Crystal  Space group  Case  Method  Remark  Result  lab value
wakefieldite (YVO4)  -  -  DFT-LDA  -  formation energy from the elements -3.37 eV per atom  -
Au3 C6 Li1 Na2  R32, no. 155  -  DFT (PBEsol)  -  C33 480.6 GPa; C44 2.27 GPa; highest zone-center phonon frequency of the computed cell 1989 cm^-1; Hill-averaged Poisson ratio 0.289  -
V4RhAu3  I4/mmm  on the lattice of Ta4RhAu3  HSE12  -  calculated bandgap energy 0.00 eV  -
Ca4 La1 Y3 Zn4  Cm, no. 8  -  DFT (PBEsol)  doubtful: it relaxed to a cell whose proportions differ from the given one's by over 8%  formation energy from the elements -0.15 eV per atom  -
As1 Sc2 Se1  P4/mmm, no. 123  -  WC+SOC  -  DOS near E_F (about ±0.2 eV) 0.413 states/eV per atom; Fermi-surface average of v_F 5.987 10⁵ m/s  -
In1 N6 Sc2 Y3  Cmmm, no. 65  -  DFT (PBEsol)  -  formation energy from the elements -1.54 eV per atom  -
Ag1 F6 I1  Fm-3m, no. 225  -  SCAN0  -  calculated bandgap energy 4.11 eV  -
Cs1 I2  C2/m, no. 12  -2% biaxial strain in the (100) plane  DD-r2SCANH  -  calculated E_g (direct) 3.168 eV  -
Au5In  P4/mmm  -  r2SCAN meta-GGA  -  calculated bandgap energy 0.00 eV  -
AgLiZnTe2  P3m1  on the lattice of NaLiZnTe2  HSE06 hybrid DFT  -  calculated E_g (direct) 1.445 eV  -
Co2 In3 Mn1  P4/mmm, no. 123  -  rVV10  -  DOS near E_F (about ±0.4 eV) 0.740 states/eV per atom; spin polarization around the Fermi energy -9.73 %; maximum spin magnetic moment on a single atom 2.855 μ_B  -
Cu1 Mg1 O2  Cmme, no. 67  -  OFR2  -  calculated bandgap energy 0.00 eV  -
ordered MoSi0.5Ge0.5  Pmmm, no. 47  -  r2SCAN meta-GGA  -  volume per atom 14.9 Å3/atom  -
L10 CoPt  -  +1.2% uniaxial strain along [110]  r2SCAN meta-GGA  -  lowest Γ-point phonon frequency excluding acoustic modes (imaginary reported as negative) 150.3 cm^-1  -
Al3 Cu2 Rh1  Cmmm, no. 65  -  r2SCAN meta-GGA  -  volume per atom 13.0 Å3/atom  -
Hf3 O1 Zr1  Pm-3m, no. 221  -  r2SCAN meta-GGA  -  density 11.66 g/cm^3; average nearest-neighbor distance 2.440 Å; lattice parameter a 4.507 Å; mean distance d_avg of the 6 nearest atoms from the O site 2.253 Å  -
Ag2ZnSiS2Se2  Fmm2  -  r2SCAN meta-GGA  -  electron band mass 0.17 mₑ  -
ZrCu5P  P4/mmm  -  DFT (PBEsol)  -  formation energy from the elements 0.06 eV per atom  -
Au1 Mo1 Pt2  P4/mmm, no. 123  -  DFT (PBEsol)  -  formation energy from the elements -0.25 eV per atom  -
LiAgAl2TeSe3  Cm  -  DFT (PBEsol)  -  volume per atom 24.6 Å3/atom  -
Ba1 Co3 O5 Sr1  Amm2, no. 38  -  HSE06 hybrid DFT  doubtful: the cell isn't fully relaxed  magnetic moment 0.57 μ_B/atom  -
Ti5Al2  C2/m  at 6 GPa  DFT-LDA  -  volume per atom 15.0 Å3/atom  -
LaTaO4  I41/amd  -  DFT (PBEsol)  without LO-TO splitting  maximum zone-center phonon frequency (no LO-TO splitting) 888 cm^-1  LaTaO4 (P21/c): highest zone-centre phonon 832 cm⁻¹ (polycrystal, 97.5% dense, infrared reflectivity fit)
Ag1 Ca1 Cl6 Na1 Pb1  R3, no. 146  -  DFT (PBEsol)  -  volume per atom 26.4 Å3/atom  -